{"compound": "CaGeTe2", "space_group": "#166", "method": "HSE06, on the structure from r2SCAN", "HSE06 electronic dielectric constant": 11.38}
{"compound": "CsHfO5H5", "space_group": "#8", "method": "HSE06, on the structure from r2SCAN", "HSE06 electronic dielectric constant": 2.78}
{"compound": "NaKSiF6", "space_group": "#146", "method": "HSE06, on the structure from r2SCAN", "HSE06 electronic dielectric constant": 1.77}
{"compound": "Li2ICl", "space_group": "Fd-3m", "method": "HSE06, on the structure from r2SCAN+rVV10", "HSE06 electronic dielectric constant": 3.45}
{"compound": "LaBeO(BO3)", "space_group": "P21/c", "method": "HSE06, on the structure from r2SCAN", "HSE06 electronic dielectric constant": 3.00}
{"compound": "pekovite (SrSi2B2O8)", "method": "HSE06, on the structure from r2SCAN+rVV10", "HSE06 electronic dielectric constant": 2.63}
{"compound": "MgHgC2O6", "space_group": "#148", "method": "HSE06, on the structure from r2SCAN", "HSE06 electronic dielectric constant": 3.15}
{"compound": "ZnCsPS4", "space_group": "#82", "method": "HSE06, on the structure from r2SCAN+rVV10", "HSE06 electronic dielectric constant": 3.73}
{"compound": "CaSiF6", "space_group": "#148", "method": "HSE06, on the structure from r2SCAN", "HSE06 electronic dielectric constant": 1.84}
{"compound": "Hg2BiCaF7", "space_group": "#1", "method": "HSE06, on the structure from r2SCAN", "HSE06 electronic dielectric constant": 2.93}
{"compound": "berlinite (AlPO4)", "measured": "electronic permittivity = 2.35 (along c, optical value quoted from Weber's handbook)", "method": "HSE06, on the structure from r2SCAN+rVV10", "HSE06 electronic dielectric constant": 2.32}
{"compound": "K2HfB2O6", "space_group": "#166", "method": "HSE06, on the structure from r2SCAN", "HSE06 electronic dielectric constant": 2.85}
{"compound": "LuAsO4", "space_group": "#141", "method": "HSE06, on the structure from r2SCAN", "HSE06 electronic dielectric constant": 3.27}
{"compound": "ScOF", "space_group": "P21/m", "method": "HSE06, on the structure from r2SCAN", "HSE06 electronic dielectric constant": 3.27}
{"compound": "AlAgSiTe4", "space_group": "#82", "method": "HSE06, on the structure from r2SCAN+rVV10", "HSE06 electronic dielectric constant": 8.15}
{"compound": "Na4Si3B3O12Cl", "space_group": "P-43n", "method": "HSE06, on the structure from r2SCAN+rVV10", "HSE06 electronic dielectric constant": 2.31}
{"compound": "Pb5Ti6O21Se2", "space_group": "#166", "method": "HSE06, on the structure from r2SCAN", "HSE06 electronic dielectric constant": 5.60}
{"compound": "trigonal ZrLi2F6", "method": "HSE06, on the structure from r2SCAN", "HSE06 electronic dielectric constant": 2.20}
{"compound": "Al2NaKSi2O8", "space_group": "#1", "method": "HSE06, on the structure from r2SCAN", "HSE06 electronic dielectric constant": 2.32}
{"compound": "CsSbB2O6", "space_group": "#33", "method": "HSE06, on the structure from r2SCAN", "HSE06 electronic dielectric constant": 2.89}
{"compound": "cubic perovskite CdCsF3", "method": "HSE06, on the structure from r2SCAN", "HSE06 electronic dielectric constant": 2.42}
{"compound": "RaCl2O4", "space_group": "#12", "method": "HSE06, on the structure from r2SCAN", "HSE06 electronic dielectric constant": 2.75}
{"compound": "NaBr2ClO2", "space_group": "#5", "method": "HSE06, on the structure from r2SCAN", "HSE06 electronic dielectric constant": 2.97}
{"compound": "CsBrClF", "space_group": "#8", "method": "HSE06, on the structure from r2SCAN", "HSE06 electronic dielectric constant": 2.73}